Task: estimate the PBEsol result for Zn3CdO4 (R-3m).
Answer: elastic constant C33 278.3 GPa, elastic constant C44 58.09 GPa, Poisson's ratio (Hill average) 0.345, longitudinal speed of sound in a polycrystal 5.892 km/s, transverse speed of sound in a polycrystal 2.864 km/s and elastic Debye temperature 437.1 K

Task: estimate the r2SCAN+D3(BJ) result for Ga2Mg3Ca3 (P-62m).
Answer: density of states within about 0.2 eV of the Fermi level 0.485 states/eV per atom

Task: estimate the LDA result for Fe3O4 (Fd-3m) (remark: doubtful: it includes the strain energy of another functional's geometry).
Answer: formation energy -1.5 eV/atom
In the lab, Fe3O4 (Fd-3m) shows a formation enthalpy of -1118.4 kJ/mol (magnetite, 298.15 K).

Q: What does PET-OMat-S+D3(BJ) (machine-learned potential) give for Ga3InTeSeS2 (Cm)?
A: The volume is 26 Å³/atom.

Q: What does PBEsol give for Rb2BeO2 (I4/mmm)?
A: The static dielectric constant is 7.

Task: estimate the LDA result for alpha-tin selenide (-1.6% uniaxial deformation along [100]).
Answer: volume 25 Å³/atom
As measured, unstrained SnSe (Fm-3m) has a volume of 27.27 Å³/atom (diffraction).

Task: estimate the r2SCAN+rVV10 result for SnGeBi2Te5 (R3m) (uniaxial [1-100] strain of +2.4%, laterally clamped).
Answer: energy relative to the unstrained cell 3.771 meV/atom and uniaxial stress, positive in tension 1.500 GPa

Q: What does PBEsol give for InScS2 (R-3m)?
A: The formation energy is -1.3 eV/atom.

Q: What does HSE06 give for BaRbF3 (R3c)?
A: The density is 3.884 g/cm³, the mean distance to the nearest neighbour is 2.620 Å, the lattice constant a is 6.886 Å, the lattice constant c is 17.48 Å and the mean distance from the Rb site to its 6 nearest neighbours is 2.867 Å.

Q: What does optB88-vdW give for antiferrodistortive strontium titanate (uniaxial [100] strain of +2%, laterally clamped)?
A: The calculated band gap is 1.8 eV.
In experiments on unstrained SrTiO3 (perovskite, I4/mcm), the band gap is 3.22 eV (single crystal, 8 K, photoluminescence).

Q: What does PBEsol give for AlIn4Sb5 (I-4m2)?
A: The volume is 34 Å³/atom.

Q: What does optB88-vdW give for nickel disilicide (NiSi2) (Fm-3m) (+1% uniaxial deformation along [110])?
A: The density of states within about 0.2 eV of the Fermi level is 0.308 states/eV per atom, the mean Fermi velocity is 7.048 10⁵ m/s, the energy relative to the unstrained cell is 0.438 meV/atom and the uniaxial stress, positive in tension is 1.098 GPa.

Task: estimate the PBEsol result for TaLa2LiS4O2 (P1).
Answer: formation energy -2.2 eV/atom

Q: What does PET-MAD-S 1.6 (machine-learned potential) give for SnCu2Mg4Ge (P-6m2)?
A: The formation energy is 0.0 eV/atom.

Task: estimate the PBEsol result for Pt2CuGa (P4/mmm).
Answer: calculated band gap 0.0 eV

Q: What does PBEsol give for In2ScN3 (Imm2)?
A: The lowest optical phonon at the zone centre (negative if imaginary) is 105.5 cm⁻¹.

Task: estimate the MACE-MPA-0 (machine-learned potential) result for SnPb2SrTe4 (P4/mmm).
Answer: elastic constant C44 11.42 GPa, Poisson's ratio (Hill average) 0.275, longitudinal speed of sound in a polycrystal 3.120 km/s, transverse speed of sound in a polycrystal 1.739 km/s and elastic Debye temperature 175.5 K

Q: What does HSE06 give for AgPdSrBa (Amm2) ((001) in-plane biaxial strain of -1%)?
A: The lowest optical phonon at the zone centre (negative if imaginary) is 60.52 cm⁻¹.

Q: What does PET-MAD-S 1.6 (machine-learned potential) give for L12 Pd3Pt (remark: without LO-TO splitting)?
A: The highest zone-center phonon frequency is 220 cm-1.

Q: What does HSE06 give for B5N3PAs (Imm2) ([001]–[100] shear strain: +2.25%)?
A: The mean distance to the nearest neighbour is 1.707 Å, the shortest distance from P to its first shell of neighbours is 1.844 Å and the longest distance from P to its first shell of neighbours is 1.892 Å.

Q: What does HSE06 give for Al2In3P2Sb3 (R3m) (-1.5% uniaxial deformation along [1-100])?
A: The energy relative to the unstrained cell is 1.640 meV/atom and the uniaxial stress, positive in tension is -1.184 GPa.

Task: estimate the AM05+SOC result for IrSrKH6 (F-43m).
Answer: volume 13 Å³/atom

Q: What does BLYP give for BeHgCdTe3 (Imm2)?
A: The calculated smallest direct gap is 0.273 eV.

Q: What does r2SCAN give for Zr4AuGaN2 (P-6m2)?
A: The density of states within about 0.2 eV of the Fermi level is 0.414 states/eV per atom.

Task: estimate the HSE06 result for MoGeSi (I4mm).
Answer: lowest optical phonon at the zone centre (negative if imaginary) 200.4 cm⁻¹

Q: What does HSE06 give for CaBa4Te5 (I4/mmm) (ε_biax = +2.4% in the (110) plane, all other strains zero)?
A: The calculated band gap is 2.3 eV.

Task: estimate the PET-OMat-S (machine-learned potential) result for BiSbIn2O6 (Pmn2_1) (+1% uniaxial deformation along [001]).
Answer: energy relative to the unstrained cell 0.589 meV/atom and uniaxial stress, positive in tension 1.308 GPa

Q: What does HSE06 give for Al2GaScN4 (Cmmm) (-0.75% uniaxial deformation along [100])?
A: The volume is 9 Å³/atom.

Q: What does PBEsol give for Cr3MnSn2 (P4mm)?
A: The volume is 14 Å³/atom.

Q: What does PET-OMat-S (machine-learned potential) give for TiV2 (Fd-3m)?
A: The volume is 15 Å³/atom.

Q: What does AM05 give for Be2Cd3S3Se2 (R3m) (remark: doubtful: it includes the strain energy of another functional's geometry)?
A: The formation energy is -0.5 eV/atom.

Task: estimate the HSE06 result for ZnAuNi2 (C2/m) (remark: doubtful: the cell isn't fully relaxed).
Answer: calculated band gap 0.0 eV